Calculated properties

| Compound | Space group | System | Method | Remark | Result | lab value |
|---|---|---|---|---|---|---|
| tetragonal YOCl | P4/nmm | neutral Cl vacancy, 24-atom cell | PBE | - | maximum local spin moment 0.071 μ_B | - |
| Cr2ICl2Br3 | - | two-dimensional structure | HSE06 | - | maximum local spin moment 3.052 μ_B | - |
| PdNiAuAg | Cm | - | r2SCAN+rVV10 | - | maximum local spin moment 0.918 μ_B | - |
| RuHf2NbO8 | Cmm2 | - | PBE | - | maximum local spin moment 0.791 μ_B | - |
| copper(II) aluminate | I4_1/amd | - | PBEsol | - | maximum local spin moment 0.628 μ_B | - |
| MnS | I-4m2 | - | r2SCAN+rVV10 | - | maximum local spin moment 4.124 μ_B | MnS (α, Fm-3m): ordered moment 5 μB (for Mn, low temperature, neutron diffraction) |
| (100) manganese(II) selenite surface | Pnma | thickness t = 9.0 Å | HSE06 | not the ground state | maximum local spin moment 4.608 μ_B | - |
| manganese metastannate | R32 | - | PW91 | not the ground state | maximum local spin moment 4.321 μ_B | - |
| Fe2AsI | P-6m2 | (11-20) surface, 5.6 Å film | PBEsol | - | maximum local spin moment 2.483 μ_B | - |
| VSe2 | - | sheet | WC | doubtful | maximum local spin moment 0.533 μ_B | - |
| CoNiSi | F-43m | - | PBEsol | - | maximum local spin moment 0.938 μ_B | - |
| barium nickel tungstate | Fm-3m | - | PBEsol | - | maximum local spin moment 1.580 μ_B | ordered moment 2.3 μB (perovskite, for Ni, neutron diffraction) |
| ordered Ga0.5Al0.5N | P3m1 | neutral Ga vacancy defect, 36-atom supercell | revPBE+D3 | - | maximum local spin moment 0.220 μ_B | - |
| CrF2 | P21/c | (010) surface, 9.3 Å film | HSE06 | - | maximum local spin moment 3.765 μ_B | - |
| chromium(III) nitride | I4/mmm | - | LAK | - | maximum local spin moment 2.659 μ_B | CrN (orthorhombic antiferromagnetic, Pnma): ordered moment 2.36 μB (for Cr, neutron diffraction) |
| CoPAs2Cl2 | C2 | sheet, 1 layer | rev-vdW-DF2 | - | maximum local spin moment 1.490 μ_B | - |
| TiCrS4 | P2/m | two-dimensional structure, 1L | HSEsol | - | maximum local spin moment 2.768 μ_B | - |
| Cs2NaFeF6 | Fm-3m | - | LDA+U | - | maximum local spin moment 4.244 μ_B | - |
| YTiAl2O6 | R3 | Pb replacing Al (site 1 of 2), dopant: Pb, 25% | TASK | doubtful: the cells may differ in a second way, such as a distortion that only some of them made, so their differences needn't come from the stated change | maximum local spin moment 0.166 μ_B | - |
| HfZr2TiO8 | Pm | Bi substituting for Ti, 1 in 4 | r2SCAN | - | maximum local spin moment 0.195 μ_B | - |
| Mg2FeNiF8 | Immm | - | PBEsol | - | maximum local spin moment 3.739 μ_B; enthalpy of mixing ΔH_mix from the Cmmm end members MgNiF4 and MgFeF4 -3.470 meV per atom | - |
| chromic chloride | P3_212 | - | rev-vdW-DF2 | - | maximum local spin moment 2.842 μ_B | ordered moment 2.82 μB (for Cr, 4.2 K) |
| ScTiAl2O6 | R3 | - | LAK | - | maximum local spin moment 0.868 μ_B | - |
| Rb4MoSe2S2 | Cmm2 | - | r2SCAN+rVV10 | - | maximum local spin moment 1.510 μ_B | - |